C17H22B10 [P-1] was studied in HSE06+D3(BJ), where its computed band gap Eg equals 2.6 eV. antifluorite lithia was studied in PBEsol, where its computed band gap Eg equals 4.9 eV. Experiment gives Li2O (Fm-3m) an optical gap of 6.6 eV (optical absorption). Within r2SCAN, Pt2CoRu5Al8 [I4/mmm] (+2% biaxial strain in (100), no Poisson relaxation) is found to have a computed band gap Eg of 0.0 eV. Pb2CaB6O12 [R-3] (-2.25% biaxial strain in (0001), no Poisson relaxation) was studied in r²SCAN+rVV10, where its computed band gap Eg equals 4.6 eV. Mn3Pt5 [P2/m] (-0.5% equibiaxial strain in (001)) was studied in HISS, where its computed band gap Eg equals 0.0 eV. Within TM, ordered Mg0.25Hg0.75S [R3m] is found to have a computed band gap Eg of 0.2 eV. AlBSb2 [R3m] (+2.25% equibiaxial strain in (10-10)) was studied in MS2 (remark: doubtful: so small a gap may close between the k-points), where its computed band gap Eg equals 0.1 eV. Within DSH, SrNiH6 [R-3m] is found to have a computed band gap Eg of 3.8 eV. Within TM, In5AlAs4Sb2 [Pmm2] (remark: doubtful: the gap is so narrow that the bands may be crossed or inverted) is found to have a computed band gap Eg of 0.1 eV. Within r2SCAN, ordered RbTe0.5Se0.5S2 [P1] (uniaxially strained by -1.2% along [001]) is found to have a computed band gap Eg of 1.4 eV. GaB2N2As [Fmm2] was studied in r²SCAN+rVV10, where its computed band gap Eg equals 1.1 eV. Ti5TaRu6 [Cmmm] (-3% biaxial strain in (100), no Poisson relaxation) was studied in AM05, where its computed band gap Eg equals 0.0 eV. La3Cu2Sn4 [C2/m] (on the lattice of La3Au2Sn4) was studied in HSE06, where its computed band gap Eg equals 0.0 eV. ordered Ga0.8Al0.2P0.4As0.6 [Imm2] (+1.2% equibiaxial strain in (010)) was studied in HSE06, where its computed band gap Eg equals 1.9 eV. Within r2SCAN, LaCoNb2O7Br [P4/mmm] (+1.5% equibiaxial strain in (001)) is found to have a computed band gap Eg of 0.0 eV. Within HSE06+D3(BJ), C10H6Ga2F4N4 [C2/m] (uniaxially strained by +1.5% along [001]) is found to have a computed band gap Eg of 5.0 eV. Eu2NiCuAs2 [P-6m2] was studied in HSE06, where its computed band gap Eg equals 0.0 eV. Within PBEsol, Co3FePdNi3 [P4mm] is found to have a computed band gap Eg of 0.0 eV. Within HSEsol, ordered La2Os2Al0.5Ga0.5 [C2] is found to have a computed band gap Eg of 0.0 eV. Within r²SCAN-L, BaFePtO6 [P-31c] (spins ferromagnetic) is found to have a computed band gap Eg of 0.0 eV. Within PBEsol, TiV2NiSi2 [R-3m] (-4.5% biaxial strain in (0001), no Poisson relaxation) is found to have a computed band gap Eg of 0.0 eV. Sn6H16O4P2 [P-1] was studied in HSE06+D3(BJ), where its computed band gap Eg equals 3.0 eV. Within optPBE-vdW, LuHBrI [P-3m1] (25% unlike-species pairs, P-3m1 ordering) is found to have a computed band gap Eg of 3.1 eV. KFeO3 [Pm-3m] (up-up-down spin configuration) was studied in HSE06, where its computed band gap Eg equals 0.0 eV.